Simulation summary

| compound | symmetry | case | functional | remark | result | experimental value |
|---|---|---|---|---|---|---|
| PdPtMn$_2$ | P4/mmm, tetragonal | - | HSE06 | not the ground state | density of states within about 0.2 eV of the Fermi level 0.300 states/eV per atom; spin polarisation near the Fermi level -19.47 %; shear modulus (Hill average) 52.63 GPa; Young's modulus (Hill average) 140.0 GPa; elastic constant C11 215.6 GPa; elastic constant C12 77.13 GPa | - |
| VCa$_2$N$_3$ | C2/c, monoclinic | in the Ca$_2$NbN$_3$ lattice | HSE06 | - | mean distance to the nearest neighbour 1.993 Å; mean distance from the V site to its 5 nearest neighbours 2.013 Å | - |
| CsBrF2 | P63/mmc | - | r²SCAN+D3(BJ) | - | volume 30 Å³/atom | - |
| Cu$_2$Ir | C2/m, monoclinic | - | PBEsol | - | bulk modulus 227 GPa | - |
| In$_2$MgS$_4$ | I$\bar{4}$, tetragonal | - | r2SCAN | - | volume 26 Å³/atom | In2MgS4 (Fd-3m): volume 21.80 Å³/atom (diffraction) |
| HgZn4S5 | I-4m2 | - | PBEsol | - | formation energy -0.7 eV/atom | - |
| L12 Ir$_3$Ti | - | +2% biaxial strain parallel to (001) | r2SCAN | - | lowest optical phonon at the zone centre (negative if imaginary) 119.8 cm⁻¹ | - |
| Ti3RuZn4 | P4/mmm | - | AM05 | doubtful: it includes the strain energy of another functional's geometry | formation energy -0.3 eV/atom | - |